Computed values

We ran r2SCAN meta-GGA on PtPdMg2 (C2/m) and found that its calculated band gap is 0.00 eV.
We ran PBE+D3(BJ) on S substituting for Te in InNbSe2Te2 (P2/m) (1 in 8) and found that its lattice constant a is 6.072 Å, its lattice constant b is 3.665 Å, its lattice constant c is 6.943 Å, its mean distance from the doped site to its 3 nearest neighbours is 2.574 Å and its change in volume per atom is -1.354 %.
In the lab, BiSb3Te6 (alloy, R-3m) shows a band gap of 0.17 eV (FTIR absorption edge). We ran HSE06 hybrid DFT on BiSb3Te6 (Cm, no. 8) and found that its calculated widest gap near the Fermi level is 0.240 eV and its calculated gap between filled and empty levels is 0.240 eV.
We ran revPBE on the (010) surface plane of AuAg (Pmmn, no. 59) (d_slab = 10.1 Å) and found that its density of states within about 0.2 eV of the Fermi level is 0.269 states/eV per atom.
We ran GGA-PBE on the (010) surface plane of HfZrTiN3 (Imm2, no. 44) (d_slab = 4.5 Å) and found that its calculated band gap is 0.00 eV.
When the (110) surface plane of zinc-blende InP (F-43m, no. 216) (d_slab = 16.7 Å) is calculated with GGA-PBEsol, the mean distance to the nearest neighbour is 2.528 Å, the distance between the film's outermost nuclei is 15.02 Å and the shortest distance between two atoms is 2.508 Å.
We ran GGA-PBEsol on FeMn (P4/mmm, no. 123) (remark: doubtful) and found that its lattice constant a is 2.434 Å, its lattice constant c is 3.444 Å, its density is 9.017 g/cm³, its mean distance to the nearest neighbour is 2.434 Å and its shortest distance between two atoms is 2.434 Å.
We ran GGA-PBE on the neutral C vacancy (site 1 of 3) in LiBC5 (Amm2, no. 38) (supercell of 28 atoms) and found that its density of states within about 0.4 eV of the Fermi level is 0.099 states/eV per atom.